r²SCAN gives Bi substituting for Ge (site 1 of 2) in Ge3TiO8 (C2/m) (11.1% Bi) a largest spin moment on one atom of 0.192 μB.
LDA+U predicts that MnNiF4 (Cmmm) has a largest spin moment on one atom of 4.665 μB.
Experimentally, CrSiTe3 (R-3) has an ordered moment of 2.86 μB (layered rhombohedral, single crystal, for Cr, 2 K, dc magnetization). rev-vdW-DF2 gives CrSiTe3 (R-3) a largest spin moment on one atom of 3.023 μB.
GGA-PBE predicts that a neutral Al vacancy (site 3 of 3) in GaAlSb2 (P3m1) (36-atom cell) has a largest spin moment on one atom of 0.093 μB.
r²SCAN gives O substituting for F (O_F) in fluorite-type SrF2 (1 in 16) (remark: doubtful) a largest spin moment on one atom of 0.737 μB.
GGA-PBE gives a neutral Ba vacancy in matlockite-type BaFBr (P4/nmm) (24-atom cell) a largest spin moment on one atom of 0.000 μB.
GGA-PBEsol predicts that Ga3Fe(001) (P42/mnm) (16.2 Å film) has a largest spin moment on one atom of 1.177 μB.
GGA-PBEsol predicts that the (110) surface of CoPd2Ni (Pmmm) (6.4 Å film) (remark: doubtful: the cells may differ in a second way, such as a distortion that only some of them made, so their differences needn't come from the stated change) has a largest spin moment on one atom of 2.131 μB.